Computed values

Calculations on CuS2C2O6F6 (P-1, no. 2) (-1.5% uniaxial deformation along [010]) with r²SCAN+D3(BJ) yield a lattice constant a of 4.725 Å, a lattice constant b of 4.798 Å, a lattice constant c of 10.55 Å, a density of 2.913 g/cm³, a mean distance to the nearest neighbour of 1.426 Å and a shortest distance from S to its first shell of neighbours of 1.433 Å. Measurements on CuS2C2O6F6 (P-1) find a = 4.99 Å (synchrotron X-ray powder diffraction, on the paper's own axes).
Calculations on TaNb2MoS8 (Pmm2, no. 25) (at p = 0.5 GPa) with r²SCAN+D3(BJ) yield a lattice constant a of 3.287 Å, a lattice constant b of 12.11 Å, a lattice constant c of 5.701 Å, a density of 5.263 g/cm³, a mean distance to the nearest neighbour of 2.441 Å and a shortest distance from S to its first shell of neighbours of 2.424 Å.
With DFT-r2SCAN, we obtain for In2B2Al3As7 (R3m, no. 160) (-3% (0001) biaxial strain) a lattice constant a of 3.818 Å, a lattice constant c of 69.41 Å, a density of 4.870 g/cm³, a mean distance to the nearest neighbour of 2.303 Å, a shortest distance from B to its first shell of neighbours of 2.055 Å and a longest distance from B to its first shell of neighbours of 2.079 Å.
With DFT-HSE06, we obtain for NaTiSe4 (P21/c, no. 14) (+3% (010) biaxial strain) a lattice constant a of 13.44 Å, a lattice constant b of 7.222 Å, a lattice constant c of 13.49 Å, a density of 4.092 g/cm³, a mean distance to the nearest neighbour of 2.485 Å and a shortest distance from Na to its first shell of neighbours of 3.005 Å.
Calculations on La2Fe17 (R-3m) (+1% biaxial strain in the (0001) plane) with DFT-PBEsol yield a lattice constant a of 8.439 Å, a lattice constant c of 12.05 Å, a density of 8.226 g/cm³, a mean distance to the nearest neighbour of 2.441 Å, a shortest distance from Fe to its first shell of neighbours of 2.301 Å and a longest distance from Fe to its first shell of neighbours of 2.651 Å.
With DFT-PBEsol, we obtain for ZrTaV4 (Pmma, no. 51) a lattice constant a of 5.019 Å, a lattice constant b of 5.069 Å, a lattice constant c of 7.195 Å, a density of 8.634 g/cm³ and a mean distance to the nearest neighbour of 2.622 Å.
Calculations on SnPbGe2 (Pmc21, no. 26) with DFT-r2SCAN yield a lattice constant a of 4.387 Å, a lattice constant b of 7.616 Å, a lattice constant c of 7.234 Å, a density of 6.474 g/cm³ and a mean distance to the nearest neighbour of 2.673 Å.
With DFT-PBEsol, we obtain for fct CoPt (+1% uniaxial deformation along [001]) a lattice constant a of 2.648 Å, a lattice constant c of 3.706 Å, a density of 16.23 g/cm³, a mean distance to the nearest neighbour of 2.634 Å, a shortest distance from Pt to its first shell of neighbours of 2.634 Å and a longest distance from Pt to its first shell of neighbours of 2.648 Å. In experiments on unstrained CoPt (P4/mmm), a = 2.691, c = 3.684 Å (diffraction). In experiments on unstrained CoPt (phase not stated), the density is 15.7 g/cm³ (X-ray density).